Calculated properties

DFT (PBE) gives C14 ScOs₂ a DOS near E_F (about ±0.4 eV) of 0.888 states/eV per atom.
MS2 gives TiNb₃H₈ (Pm3̄m) a DOS near E_F (about ±0.4 eV) of 0.366 states/eV per atom and a mixing energy relative to TiH₂ and NbH₂ in the Fm3̄m structure of -0.819 meV per atom.
In the lab, Rh (Fm-3m) shows a shear modulus of 150 GPa (fcc, 293 K), a Young's modulus of 386 GPa (fcc), a C11 of 412.6 GPa (single crystal, 300 K), a C12 of 194 GPa (fcc, 300 K) and a C44 of 184 GPa (fcc, 300 K). DFT (PBEsol) gives Rh a DOS near E_F (about ±0.4 eV) of 1.349 states/eV per atom, a G_Hill of 180.1 GPa, a Hill-averaged Young's modulus of 449.5 GPa, a single-crystal elastic constant C11 of 477.8 GPa, a single-crystal elastic constant C12 of 206.9 GPa and a single-crystal elastic constant C44 of 217.9 GPa.
DFT (r2SCAN) gives rock-salt TaC (Fm-3m) (remark: doubtful) a DOS near E_F (about ±0.4 eV) of 0.292 states/eV per atom.
DFT (r2SCAN) predicts that cubic ZrC has a DOS near E_F (about ±0.4 eV) of 0.124 states/eV per atom.
MS2 gives BeAlNi₂ (Fm3̄m) a DOS near E_F (about ±0.4 eV) of 0.513 states/eV per atom and a mixing energy relative to BeNi and AlNi in the Pm3̄m structure of 65.66 meV per atom.
DFT (r2SCAN) gives RuP₂ (Immm) a DOS near E_F (about ±0.4 eV) of 0.292 states/eV per atom, a direction-averaged ω_p of 4.989 eV and a ρ × λ (directional average) of 14.62 10⁻¹⁶ Ω m².
DFT (PBEsol) predicts that Sc2AgRh (P4/mmm) has a DOS near E_F (about ±0.4 eV) of 0.706 states/eV per atom, a G_Hill of 40.76 GPa, a Hill-averaged Young's modulus of 109.9 GPa, a largest normal-mode wavenumber at the simulation cell's Brillouin-zone center of 264.1 1/cm, a mixing energy relative to ScRh and ScAg in the Pm3̄m structure of 53.15 meV per atom and a Poisson's ratio ν_H in the Hill approximation of 0.348.
DFT (PBEsol) gives Sc₂NiPd (Fm3̄m) a DOS near E_F (about ±0.4 eV) of 0.704 states/eV per atom, a G_Hill of 44.69 GPa, a Hill-averaged Young's modulus of 119.5 GPa, a largest normal-mode wavenumber at the simulation cell's Brillouin-zone center of 255.4 1/cm, a mixing energy relative to ScNi and ScPd in the Pm3̄m structure of 18.38 meV per atom and a Poisson's ratio ν_H in the Hill approximation of 0.337.
DFT (LDA) predicts that Pd (remark: doubtful) has a DOS near E_F (about ±0.4 eV) of 1.587 states/eV per atom.
PW91 predicts that LuN (Fm3̄m) has a DOS near E_F (about ±0.4 eV) of 0.047 states/eV per atom.
vdW-DF2 gives Sc₆InSnC₂ (Fm3̄m) a DOS near E_F (about ±0.4 eV) of 0.405 states/eV per atom, a G_Hill of 71.27 GPa, a Hill-averaged Young's modulus of 169.0 GPa, a largest normal-mode wavenumber at the simulation cell's Brillouin-zone center of 480.3 1/cm, a mixing energy relative to Sc₃InC and Sc₃SnC in the Pm3̄m structure of -10.98 meV per atom and a Poisson's ratio ν_H in the Hill approximation of 0.186.
DFT (PBE) gives RhTe2 (Pa-3) a DOS near E_F (about ±0.4 eV) of 0.656 states/eV per atom.
PW91 gives rock-salt HfC a DOS near E_F (about ±0.4 eV) of 0.148 states/eV per atom, a direction-averaged ω_p of 3.513 eV and a ρ × λ (directional average) of 27.64 10⁻¹⁶ Ω m².
DFT (LDA) predicts that delta-TiH₂ has a DOS near E_F (about ±0.4 eV) of 0.463 states/eV per atom.
vdW-DF-C09 gives B2 MgAg (Pm-3m) a DOS near E_F (about ±0.4 eV) of 0.281 states/eV per atom.